Calculated properties

PBEsol predicts that monoclinic LaZnSi2 (P21/m, No. 11) has a volume of 19 Å³ per atom.
SOGGA gives ScGa2YN4 (Pmm2) a volume of 13 Å³ per atom.
HSE06 gives hexagonal TiVIr6 (P-6m2, No. 187) (at p = 10 GPa) a volume of 13 Å³ per atom.
r2SCAN predicts that rhombohedral RhNi3Cu3Al (R3m, No. 160) has a volume of 12 Å³ per atom.
r2SCAN gives tetragonal W5Nb (P4/mmm, No. 123) a volume of 16 Å³ per atom.
r2SCAN predicts that tetragonal LaSnO2Br (I4mm, No. 107) has a volume of 21 Å³ per atom.
HSE06+D3 predicts that triclinic C13H6S12 (P-1, No. 2) (at p = 0.5 GPa) has a volume of 15 Å³ per atom. Experimentally, C13H6S12 (P-1) at ambient pressure has a volume of 15.35 Å³/atom (150 K, diffraction).
EAM (force field) gives Fe3CoNi4 (C2/m) a volume of 11 Å³ per atom.
r2SCAN predicts that trigonal ordered In0.5Al0.5BN2 (P3m1, No. 156) has a volume of 9 Å³ per atom.
r2SCAN predicts that orthorhombic Sr4Li3Sn (Pmm2, No. 25) (remark: doubtful: the cell isn't fully relaxed) has a volume of 38 Å³ per atom.
PBEsol predicts that orthorhombic Ti3TaNb2GeSi2 (Amm2, No. 38) has a volume of 16 Å³ per atom.
PBEsol predicts that hexagonal Fe3Cu (P63/mmc, No. 194) has a volume of 11 Å³ per atom.
PBEsol predicts that trigonal ordered Mg0.125Hg0.5Zn0.375Te (P3m1, No. 156) has a volume of 32 Å³ per atom.
PBEsol gives rhombohedral Na4CdAs2 (R-3m, No. 166) ((0001) biaxial strain, ε = -1.2%) a volume of 27 Å³ per atom.
r²SCAN+D3(BJ) gives CH3N3O2Se (P-1) (at 6 GPa) a volume of 10 Å³ per atom.
HISS gives PuGe2 (P6/mmm) (remark: not the ground state) a volume of 22 Å³ per atom. As measured, PuGe2 (I41/amd) has a volume of 19.36 Å³/atom (diffraction).
r2SCAN gives tetragonal Au4CuIn4 (I-42m, No. 121) (remark: doubtful: this method may have relaxed the cell to another structure than the given one) a volume of 22 Å³ per atom.
r2SCAN predicts that BaCaCo2O8 (C2) has a volume of 14 Å³ per atom.
CHGNet 0.3.0 (machine-learned potential) predicts that NiAs-type AuSn ((0001) biaxial strain, ε = +1%) has a volume of 24 Å³ per atom. In experiments on unstrained AuSn (P63/mmc), the volume is 22.35 Å³/atom (diffraction).
HSE06+D3(BJ) predicts that monoclinic TiSnS2Se2 (Cm, No. 8) (-0.8% uniaxial strain parallel to [010]) has a volume of 22 Å³ per atom.
N12 predicts that cubic BeCu3O4 (P-43m, No. 215) has a volume of 10 Å³ per atom.
r2SCAN predicts that orthorhombic Ba2SiS4 (Ama2, No. 40) has a volume of 29 Å³ per atom.
PBEsol gives tetragonal Ti2CrIr2CuGa2 (P-4m2, No. 115) (+1% uniaxial strain parallel to [100]) a volume of 14 Å³ per atom.
SevenNet-l3i5 (machine-learned potential) gives orthorhombic GdCu2 (Imma, No. 74) ((001) biaxial strain, ε = -1.5%) a volume of 18 Å³ per atom.